DFT results

PET-OMATPES (a learned potential that was trained on r²SCAN), at its own relaxed structure and not DFT's run on rock-salt iron(II) oxide finished: ΔE_f = -1.21 eV atom⁻¹; vs observed: formation enthalpy = -272 kJ/mol (powder, tabulated thermochemical value)
r²SCAN+rVV10 run on orthorhombic Gd-Ni compound GdNi in Cmcm, no. 63 finished: ΔE_f = -0.31 eV atom⁻¹; vs observed: formation enthalpy = -60 kJ/mol (298 K, high temperature calorimetry)